DFT results

- FeSi (space group Pm-3m): PBEsol bulk modulus 261 GPa; vs experimental value: bulk modulus 225 GPa (powder, experimental equation of state to 67 GPa)
- VNi12Ge3 (space group Im-3m): r2SCAN bulk modulus 220 GPa